Formula  Space group  experiment  Functional  V/N [A^3/atom]
CsBa2AlO4  P213  -  r2SCAN  18.9
Ta₂₄InSe₇  P4mm  -  r²SCAN+rVV10  18.5
GaGeO₂(AsO₄)  C2  -  r²SCAN+rVV10  14.3
Nb₂Se  C2/m  -  r2SCAN  20.5
ThZr₂N₄  Pnma  -  HSE06  13.3
BiTaO4  P-1  BiTaO4 (Pnna): volume = 13.72 Å³/atom (diffraction)  r²SCAN+rVV10  13.4
Nd₅B₄C₄S₅  Cmce  -  r²SCAN+rVV10  16.3
Zr5Ga3  P63/mcm  -  r2SCAN  20.4